{"formula": "tetragonal In2AlAs3", "sg": "I-4m2", "xc": "hybrid DFT (HSE06)", "theoretical E_gap [eV]": 0.83}
{"formula": "Ba2YNbO6", "sg": "Fm-3m", "case": "-1.5% biaxial strain in the (110) plane", "xc": "DFT-PBEsol", "volume per atom [A^3/atom]": 14.6, "experiment": "unstrained Ba2YNbO6 (Fm-3m): volume 14.99 Å³/atom (diffraction)"}
{"formula": "magnesia", "xc": "DFT (r2SCAN)", "static relative permittivity": 9.7, "experiment": "static permittivity 9.8 (bulk)"}
{"formula": "monoclinic Hf3RuN2", "sg": "Cc", "xc": "PET-OMat-S (machine-learned potential)", "Voigt–Reuss–Hill shear modulus [GPa]": 97.17, "aggregate Young's modulus Y (VRH) [GPa]": 248.8}
{"formula": "Ru4Sn3Si", "sg": "R3", "xc": "DFT-PBE", "remark": "doubtful: it includes the strain energy of another functional's geometry", "heat of formation [eV atom⁻¹]": -0.01}
{"formula": "Nb2V2CN3", "sg": "Imm2", "case": "+1.5% uniaxial strain along [001]", "xc": "DFT (r2SCAN)", "a [Å]": 2.872, "lattice parameter b [Å]": 11.02, "unit-cell edge length c [Å]": 5.042, "D_calc [g/cm3]": 7.114, "mean nearest-neighbour (NN) spacing [Å]": 2.123, "shortest bond length from Nb to its first coordination sphere [Å]": 2.134}
{"formula": "aluminum antimonide", "case": "(110) biaxial strain, ε∥ = +3%, ε⊥ = 0", "xc": "DFT-PBE", "mean nearest-neighbour (NN) spacing [Å]": 2.735, "shortest bond length from Al to its first coordination sphere [Å]": 2.735, "first-shell Al bond distance (max.) [Å]": 2.763}
{"formula": "RbAu", "sg": "Pm-3m", "xc": "DFT (LDA)", "remark": "without LO-TO splitting", "ω_max(Γ) [cm^-1]": 85}
{"formula": "trigonal Ga2AlN3", "sg": "P3m1", "case": "biaxial ε∥ = -0.5%, (0001) plane", "xc": "MACE-MPA-0 (machine-learned potential)", "volume per atom [A^3/atom]": 11.3}
{"formula": "ZrTiSi4", "sg": "C2/m", "case": "-0.5% biaxial strain in the (010) plane", "xc": "PET-MAD-S 1.6 (machine-learned potential)", "volume per atom [A^3/atom]": 15.4}
{"formula": "gamma-silicon nitride", "sg": "Fd-3m", "xc": "PET-OMAD-S (machine-learned potential)", "K0 [GPa]": 312, "experiment": "bulk modulus 308 GPa (γ)"}
{"formula": "InSb3S6", "case": "sheet", "xc": "WC", "remark": "doubtful", "valence band maximum below the vacuum level [eV]": 5.60}
{"formula": "trigonal CdHgZnSe3", "sg": "P3m1", "xc": "hybrid DFT (HSE06)", "theoretical minimum vertical band gap [eV]": 0.971}
{"formula": "stannous oxide", "case": "two-dimensional crystal, εyy = +4%, other strain components zero, y in-plane and ⊥ shortest lattice vector", "xc": "WC", "average electron effective mass [m₀]": 0.45}
{"formula": "bcc titanium", "xc": "DFT-PBE", "density of states within about 0.2 eV of the Fermi energy [states/eV per atom]": 2.316, "⟨vF⟩ [10⁵ m/s]": 2.934}
{"formula": "monoclinic SnGeSi4N8", "sg": "Pm", "case": "biaxial ε∥ = +1.6%, (001) plane", "xc": "PET-OMAD-S (machine-learned potential)", "ΔE vs. the undeformed cell [meV atom⁻¹]": 5.628, "average in-plane stress (tensile positive) [GPa]": 4.794}
{"formula": "orthorhombic CdCoO2", "sg": "Pmc21", "case": "collinear AFM, moments changing sign from one (001) plane to the next", "xc": "PBE+U", "highest spin magnetic moment among all atomic sites [μB]": 2.552}
{"formula": "tetragonal ZrSi4GeN8", "sg": "I-4", "case": "biaxial ε∥ = +1.6%, (001) plane", "xc": "GFN1-xTB (tight binding)", "volume per atom [A^3/atom]": 11.3}
{"formula": "hexagonal Zn4InScO7", "sg": "P63/mmc", "xc": "hybrid DFT (HSE06)", "theoretical E_gap [eV]": 2.85}
{"formula": "monoclinic CdC2Se2", "sg": "Pc", "xc": "PET-OMAD-S (machine-learned potential)", "remark": "without LO-TO splitting", "ω_max(Γ) [cm^-1]": 996}
{"formula": "zinc-blende SnC", "sg": "F-43m", "xc": "optB88-vdW", "polycrystalline Poisson's ratio ν (Hill average)": 0.189, "empirical Vickers hardness estimate [GPa]": 13.33, "longitudinal wave speed cL in a polycrystal [km s⁻¹]": 5.971, "polycrystalline transverse sound velocity [km s⁻¹]": 3.698, "elastic Debye temperature θD [K]": 473.9}
{"formula": "monoclinic MnCr2CoB2", "sg": "Cm", "xc": "DFT-PBEsol", "heat of formation [eV atom⁻¹]": -0.42}
{"formula": "AlBN2", "sg": "P-4m2", "case": "+2% biaxial strain in the (100) plane", "xc": "DFT-PBE", "ΔE vs. the undeformed cell [meV atom⁻¹]": 12.51, "average in-plane stress (tensile positive) [GPa]": 12.07}
{"formula": "21R-silicon carbide", "case": "+1.5% strain along the [1-100] axis, no transverse cell relaxation", "xc": "GFN1-xTB (tight binding)", "mh* (harmonic average over directions) [m₀]": 0.857, "experiment": "unstrained SiC (4H, P63mc): hole mass 1 m_e (300 K)"}